Computed values

Within diffusion Monte Carlo on cohesion (with LDA's fixed nodes, against r2SCAN+rVV10), anti-Ruddlesden-Popper Ca4Sb2O (I4/mmm) is found to have a correction by diffusion Monte Carlo to the cohesive energy of -0.36 eV per atom. Within r2SCAN+rVV10, V5F12 (P-1) is found to have a largest atomic moment of 2.02 μB, a magnetisation of 0.73 T, a size of the spin polarisation at Fermi level of 100 % and a lead of parallel spins over the best other order of 17.1 meV per magnetic atom. Within r²SCAN, Na2NiCoO4 (P-1) (remark: the magnetic order is undecided) is found to have a net magnetic moment of 0.00 μB per atom. Within GGA-PBE, LaAu2 (P6/mmm) is found to have a volume of 24.7 Å³ per atom. Within r2SCAN+U+rVV10, TlVCl3 (Pnma) is found to have a density of 4.91 g/cm³ and an energy above competing phases of -19 meV/atom. Within r2SCAN+U, CaV2SiO6 (Cc) is found to have a formation energy of -2.88 eV per atom. ThFe2Si2C (P4/mmm) was studied in r²SCAN, where its density equals 8.15 g/cm³, its energy above competing phases equals 119 meV/atom, its cohesive energy equals 5.70 eV/atom and its states at Fermi level equals 0.55 per eV per atom. Sr2YBiO6 (P21/c) was studied in GGA-PBE, where its density equals 6.20 g/cm³, its energy above competing phases equals -48 meV/atom and its cohesive energy equals 5.29 eV/atom. YbSbO4 (Cmmm) was studied in HSE, where its volume equals 12.9 Å³ per atom. LuYAl2O6 (Pmc21) was studied in r²SCAN, where its density equals 6.84 g/cm³ and its cohesive energy equals 6.89 eV/atom. Within r²SCAN, ThCo3Ni2 (Cmmm) is found to have a calculated band gap of 0.00 eV. Mn2BeB2 (Cmmm) was studied in r²SCAN, where its density equals 5.59 g/cm³, its energy above competing phases equals 67 meV/atom, its cohesive energy equals 4.86 eV/atom and its states at Fermi level equals 0.30 per eV per atom. Rb2PdBr3F (Amm2) was studied in r2SCAN+rVV10, where its formation energy equals -1.59 eV per atom. Cs2Cd3Te4 (Ibam) was studied in r²SCAN, where its volume equals 39.5 Å³ per atom. In the lab, Cs2Cd3Te4 (Ibam) shows a volume of 37.08 Å³/atom (diffraction). Within r²SCAN, TlEuS2 (R-3m) is found to have a largest atomic moment of 6.38 μB, a magnetisation of 0.00 T, a size of the spin polarisation at Fermi level of 0.0 % and a lead of parallel spins over the best other order of -10 meV per magnetic atom. Within r²SCAN, Be6B2O9 (P1) is found to have a bulk modulus of 219 GPa. Within HSE, CsAlAs2S5 (C2) is found to have a calculated least direct gap of 3.51 eV. Within HSEsol, AlSiTe3 (P-31m) is found to have a volume of 28.9 Å³ per atom. Cs3Pd2Pb10 (Amm2) was studied in r2SCAN+rVV10, where its formation energy equals -0.20 eV per atom. Within r²SCAN, Ti4FeGeSb2 (I4/mcm) is found to have a largest atomic moment of 2.79 μB, a magnetisation of 0.00 T, a size of the spin polarisation at Fermi level of 0.0 % and a lead of parallel spins over the best other order of -9 meV per magnetic atom. CaTiAsH (P4/nmm) was studied in r²SCAN, where its volume equals 17.2 Å³ per atom. CaGeB3 (P2/m) was studied in GGA-PBE, where its density equals 3.56 g/cm³, its cohesive energy equals 5.26 eV/atom and its states at Fermi level equals 0.13 per eV per atom. CsAgHgTe2 (Cmme) was studied in r2SCAN+rVV10, where its volume equals 36.0 Å³ per atom. rock-salt sodium bromide (Fm-3m) was studied in HSE, where its calculated least direct gap equals 5.41 eV. As measured, NaBr (Fm-3m) has a band gap of 7.5 eV (NaCl structure). Within r²SCAN, CaFe12 (I4/mmm) is found to have a formation energy of 0.14 eV per atom. Within r²SCAN, BeCl2 (I213) is found to have a net magnetic moment of 0.00 μB per atom. Within the RPA on formation and cohesion (on PBEsol's orbitals), V2TcSi (Ama2) is found to have a formation energy by the RPA of -0.57 eV per atom and a cohesive energy by the RPA of 5.88 eV per atom. Within GGA-PBE, GdS2 (P21/c) is found to have a volume of 20.8 Å³ per atom. Li2Pd3O7 (C2/m) was studied in r²SCAN, where its Bader charge of O equals -0.89 e. SrEu(CO3)2 (R-3) was studied in r2SCAN+rVV10, where its calculated band gap equals 0.82 eV. Within r2SCAN with spin-orbit coupling, self-consistent, BaMnGe (P4/nmm) is found to have a self-consistent anisotropy constant K in r2SCAN of 0.13 MJ/m³ and a self-consistent anisotropy energy per magnetic atom in r2SCAN of 0.066 meV. Within r²SCAN, Ca3Be3AsP3 (P63mc) is found to have a largest atomic moment of 0.09 μB, a magnetisation of 0.03 T, a size of the spin polarisation at Fermi level of 12 % and a lead of parallel spins over the best other order of 10 meV per magnetic atom.